Simulation summary

Formula; Space group; Case; Method; Remark; Result; experiment
Mn2PtNi; No. 47; -; DFT (LDA); doubtful; "DOS within ~0.2 eV of EF 1.335 states/eV per atom; ⟨vF⟩ 2.159 10⁵ m/s"; -
RuPdZnPb; No. 99; biaxially strained by +0.8% in the (001) plane; DFT-PBEsol; without LO-TO splitting; ω_max(Γ) 184 cm-1; -
Hf3Nb5N8; Fmm2; +3% biaxial strain in the (001) plane, other dimensions held; MACE-MPA-0 (machine-learned potential); -; "strain energy Es 42.58 meV per atom; mean biaxial stress (tension positive) 18.89 GPa"; -
fluorite-type CoSi2; No. 225; -; WC; -; mean atomic volume 12.6 Å^3/atom; volume = 12.87 Å³/atom (diffraction)